DFT results

HSE06 gives orthorhombic CuKS (Pnma) a calculated smallest direct band-gap energy Eg,dir of 3.00 eV and a mass density of 2.31 g/cm^3.

HSE06 predicts that cubic YAgS2 (Fd-3m) has a calculated smallest direct band-gap energy Eg,dir of 3.32 eV.

r²SCAN gives orthorhombic RhNaKH5 (Amm2) a calculated smallest direct band-gap energy Eg,dir of 1.44 eV.

HSE06 predicts that tetragonal GaNaSi2N4 (I-4) has a calculated smallest direct band-gap energy Eg,dir of 4.67 eV.

HSE06 gives monoclinic Sb2Se2S (P21/m) a calculated smallest direct band-gap energy Eg,dir of 1.61 eV. In the lab, Sb2Se2S (alloy, Pnma) shows a band gap of 1.25 eV (nanostructure, optical absorption).

HSE06 gives tetragonal BaNa2H3I (I4mm) a calculated smallest direct band-gap energy Eg,dir of 4.11 eV.

HSE06 gives r-boron nitride a calculated smallest direct band-gap energy Eg,dir of 6.10 eV. In the lab, BN (hexagonal (h-BN), P63/mmc) shows a smallest direct gap of 6.4 eV (film, 300 K, photocurrent spectroscopy).

r²SCAN gives Be2SnS4 (I-4) a calculated smallest direct band-gap energy Eg,dir of 2.17 eV.

HSE06 gives tetragonal TaGaZn2N4 (I-42m) a calculated smallest direct band-gap energy Eg,dir of 3.58 eV.

r²SCAN gives RhOF (F-43m) a calculated smallest direct band-gap energy Eg,dir of 1.54 eV.

HSE06 gives orthorhombic Sr4Zr3C10N20 (P21212) a calculated smallest direct band-gap energy Eg,dir of 3.98 eV.

r2SCAN+rVV10 gives orthorhombic HgZnAsO5H (Pnma) a calculated smallest direct band-gap energy Eg,dir of 2.06 eV.

r2SCAN+rVV10 predicts that tetragonal chromium(II) bromide (P42/mnm) has a calculated smallest direct band-gap energy Eg,dir of 0.92 eV.

r2SCAN+U+rVV10 gives trigonal Mn2CdBr6 (P-31m) a calculated smallest direct band-gap energy Eg,dir of 3.41 eV.

r²SCAN predicts that tetragonal Hf2GeSiO8 (I-4m2) has a calculated smallest direct band-gap energy Eg,dir of 5.69 eV.

HSE06 predicts that β-indium(I) chloride has a calculated smallest direct band-gap energy Eg,dir of 2.37 eV.

r²SCAN gives tetragonal MgLi2SiS4 (I-4) a calculated smallest direct band-gap energy Eg,dir of 4.11 eV.

HSE06 gives beta-TeO2 (Pbca) a calculated smallest direct band-gap energy Eg,dir of 3.61 eV, a calculated energy gap including spin-orbit interaction of 3.53 eV, a mass density of 5.32 g/cm^3 and a formation energy with respect to competing phases of -71 meV per atom. In experiments on it, the optical gap is 3.7 eV (optical absorption) and the density is 5.9 g/cm³ (tellurite, specific gravity of mineral).

HSE06 gives K2AgBi (Cmcm) a calculated smallest direct band-gap energy Eg,dir of 1.48 eV, a mass density of 4.48 g/cm^3 and a formation energy with respect to competing phases of -27 meV per atom.

HSE06 predicts that monoclinic calcium thiocyanate (C2/c) has a calculated smallest direct band-gap energy Eg,dir of 4.73 eV.

r²SCAN predicts that HgIn2Se4 (I-4) has a calculated smallest direct band-gap energy Eg,dir of 1.05 eV. In the lab, it shows a band gap of 1.58 eV (experimental column of Table 2).

HSE06 gives BeI2Cl4 (P-4) a calculated smallest direct band-gap energy Eg,dir of 3.23 eV.

HSE06 gives orthorhombic Rb2Te3 (Pnma) a calculated smallest direct band-gap energy Eg,dir of 1.64 eV and a calculated energy gap including spin-orbit interaction of 1.37 eV.

r2SCAN+rVV10 predicts that tetragonal lithium tetrafluoroborate (I-4) has a calculated smallest direct band-gap energy Eg,dir of 9.40 eV.